First-principles data

| compound | space group | theory | atomic volume [Å³/atom] | measured |
|---|---|---|---|---|
| 12R-Rb2LiFeF6 | #166 | r²SCAN+U | 14.2 | volume 14.37 Å³/atom (diffraction) |
| C24H34O14 | #2 | r²SCAN+rVV10 | 8.6 | - |
| Rh3IrAl4 | #47 | DFT (r2SCAN) | 13.3 | - |
| WRuB | #12 | DFT (r2SCAN) | 11.6 | - |
| Cs2BaBe2F8 | #166 | DFT (r2SCAN) | 16.6 | - |
| LaPd6In6 | #71 | DFT (r2SCAN) | 19.4 | - |
| Li2CoSn3O8 | #166 | r²SCAN+U | 12.0 | - |
| AlNb(PO4)2(SO4) | #9 | DFT (r2SCAN) | 13.3 | - |
| Ti5CoSb3 | #193 | DFT (r2SCAN) | 17.4 | - |
| Zn2In | #194 | DFT (r2SCAN) | 18.4 | - |
| Sc2HfZn5 | I4/mmm | DFT (r2SCAN) | 16.9 | - |
| BaMg4Si2 | Cmmm | DFT (r2SCAN) | 23.7 | - |
| Bi2Ti2O7 | #12 | DFT (r2SCAN) | 14.6 | - |
| ZnSb | #14 | r²SCAN+rVV10 | 25.1 | ZnSb (Pbca): volume 24.41 Å³/atom (diffraction) |
| RbTlMn2Br8 | P-3 | r²SCAN+U+rVV10 | 31.9 | - |
| Ra2GdAg5S6 | C2/m | DFT (r2SCAN) | 24.1 | - |